| Crystal | Space group | Case | Method | Remark | Result | experiment |
|---|---|---|---|---|---|---|
| Ga₂Al₂NP₃ | Pm | As atom occupying a N lattice site (next to 2 Al and 2 Ga), 1 in 4 | HSE06 | - | calculated largest spacing between adjacent energy levels near the Fermi level 1.375 eV; calculated energy gap between occupied and unoccupied states 1.375 eV | - |
| VCr₂Mn₃ | P4/mmm | - | SCAN | doubtful: a missing or small moment may come from starting with too little spin, or none | DOS near EF (about ±0.4 eV) 1.178 states/eV per atom | - |
| (110)-oriented IrPdCuGa surface | F-43m | 6.3 Å film | HISS | - | calculated energy gap 0.00 eV | - |
| (010)-oriented In₄GaP₄As surface | Imm2 | 4.1 Å film | PBEsol | - | ionization potential (IP) 5.23 eV | - |
| Sc₂FeSi₂ | C2/m | Al atom occupying a Si lattice site (3-fold site), 1 in 12 | r2SCAN | - | lattice constant a 9.859 Å; unit cell dimension b 3.993 Å; lattice constant c 9.403 Å; mean distance between the dopant and its 3 nearest neighbours 2.352 Å; relative variation of the volume per atom 0.969 % | - |
| Sr2Zn3Ga5 | P-4m2 | neutral Zn vacancy (5-fold site), 30-atom cell, from the pure elements | LDA | doubtful: it includes the strain energy of another functional's geometry | defect formation energy 1.44 eV | - |
| Ge3BiGaTe6 | Cm | neutral Ge vacancy (site 2 of 3), 33-atom cell, from the pure elements | HSE06 | doubtful: it includes the strain energy of another functional's geometry | defect formation energy 0.80 eV | - |
| PNO | P32 | C substituting for N, 16.7% C | PBEsol | - | net spin magnetization integrated over the cell 1 Bohr magnetons; largest atomic spin magnetic moment 0.390 Bohr magnetons | - |
| CuZnCr4S8 | F222 | neutral S interstitial, 28-atom cell | r2SCAN | - | DOS near EF (about ±0.4 eV) 0.267 states/eV per atom; spin polarisation near the Fermi level 67.18 %; net spin magnetization integrated over the cell 22 Bohr magnetons; largest atomic spin magnetic moment 2.853 Bohr magnetons | - |
| In2PAs | Pmm2 | neutral In vacancy (site 3 of 5), 32-atom cell | PBEsol | doubtful: two programs disagree under PBEsol | net spin magnetization integrated over the cell 0.451 Bohr magnetons | - |
| chromium sulfide chloride | P3m1 | two-dimensional crystal, 1 layer | LDA | - | largest atomic spin magnetic moment 2.710 Bohr magnetons; magnetocrystalline anisotropy energy (MAE, easy axis positive) 0.025 meV/atom; magnetocrystalline anisotropy energy per unit film area (positive for an easy axis) 0.127 mJ/m²; orbital moment m_orb of the most strongly magnetic element -0.013 Bohr magnetons | - |
| (010)-oriented Y₂ScGaN₄ surface | C2/m | 6.5 Å film | r2SCAN | - | CBM depth below vacuum 1.80 eV | - |
| Au₂Ag₆Sb | - | thin film exposing the (010) face, about 13 Å thick (on the ordered crystal's own axes), with Cd for the outermost Ag | r2SCAN | - | DOS near EF (about ±0.2 eV) 0.313 states/eV per atom | - |
| hexagonal gallium(II) telluride | - | Ir atom occupying a Te lattice site, 1 in 16 | HSE06+D3(BJ) | - | calculated largest spacing between adjacent energy levels near the Fermi level 0.835 eV; calculated energy gap between occupied and unoccupied states 0.000 eV | GaTe (P63/mmc): smallest direct gap = 1.45 eV (film, optical transmission) |
| (010)-oriented YTaN₂O surface | Pmc2₁ | 10.9 Å film | HSE06 | - | calculated direct band gap 3.039 eV | bulk YTaN2O (alloy, Pnma): band gap = 2.1 eV (diffuse reflectance) |
| Mo3Co2N | P4132 | neutral Mo vacancy, 24-atom cell | r²SCAN+rVV10 | - | DOS near EF (about ±0.4 eV) 0.799 states/eV per atom; spin polarisation near the Fermi level -33.07 %; net spin magnetization integrated over the cell 12.92 Bohr magnetons; largest atomic spin magnetic moment 1.776 Bohr magnetons | - |